compound & symmetry & system & functional & remark & V/N [A^3/atom] & lab value \\
\hline
YTi0.875Al0.125O3 & Pnma & random alloy & r2SCAN+U & - & 11.5 & - \\
Sc3NiC4 & Immm, #71 & - & DFT-r2SCAN & - & 11.1 & - \\
InVO2(SeO3)2 & Pm, #6 & - & DFT-r2SCAN & - & 14.1 & volume = 13.89 Å³/atom (200 K, diffraction) \\
NpAsS & P21/m, #11 & - & DFT-r2SCAN & - & 21.9 & - \\
Ti0.625Ir0.375O2 & Pbca, #61 & random-alloy phase & DFT-r2SCAN & - & 10.9 & - \\
Pb4Zr3TiO12 (PZT 75/25) & I4mm, #107 & - & DFT-r2SCAN & - & 14.2 & - \\
Lu0.125Gd0.875TaO4 & P2/c & random alloy & DFT-r2SCAN & - & 12.5 & - \\
Ti1.5V1.5B4 & Immm, #71 & random-alloy phase & DFT-r2SCAN & - & 9.0 & - \\
Nb5Se8 & C2/m, #12 & - & r2SCAN+rVV10 & - & 20.8 & - \\
(Co0.75Pd0.25)2MnAl & Fm-3m, #225 & random-alloy phase & DFT-r2SCAN & - & 12.3 & - \\
Sc0.75La0.25Pd3 & Pm-3m & random alloy & DFT-r2SCAN & - & 16.4 & - \\
Nb2CTeSe & P3m1, #156 & - & r2SCAN+rVV10 & - & 18.5 & - \\
Sn0.25Pt0.75O2 & P42/mnm, #136 & random-alloy phase & DFT-r2SCAN & The cell didn't keep the structure that is given, since the atoms of one kind of site moved 0.23 Å together, so its values are those of a distorted form & 11.1 & - \\
AgZn3InS5 & P1 & - & DFT-r2SCAN & - & 21.4 & - \\
LaV0.75Ti0.25O3 & Pnma & random alloy & r2SCAN+U & - & 12.3 & - \\
(Sb0.875In0.125)2S3 & Pnma, #62 & random-alloy phase & r2SCAN+rVV10 & The cell didn't keep the structure that is given, since its atoms moved up to 1.0 Å from their sites, so its values are those of a distorted form & 24.8 & - \\
Tl2TaCl6 & C2/m & - & r2SCAN+rVV10 & - & 26.2 & - \\
Fe1.5Ni0.5MnAl & I4/mmm & random alloy & DFT-r2SCAN & - & 12.6 & - \\
CaNb2O4 & Pbcm, #57 & - & DFT-r2SCAN & - & 12.6 & volume = 12.55 Å³/atom (diffraction) \\
Th2Re2Si2C & C2/m, #12 & - & DFT-r2SCAN & - & 18.5 & - \\
Sc0.25Mn0.75B2 & P6/mmm & random alloy & DFT-r2SCAN & - & 8.5 & - \\
HfTi3O8 & P-1 & - & DFT-r2SCAN & - & 10.2 & - \\
ZrTiSi (50% Zr) & Pnma, #62 & random-alloy phase & DFT-r2SCAN & - & 16.3 & - \\
Sr2Cu3 & P-3m1 & - & r2SCAN+rVV10 & - & 26.4 & - \\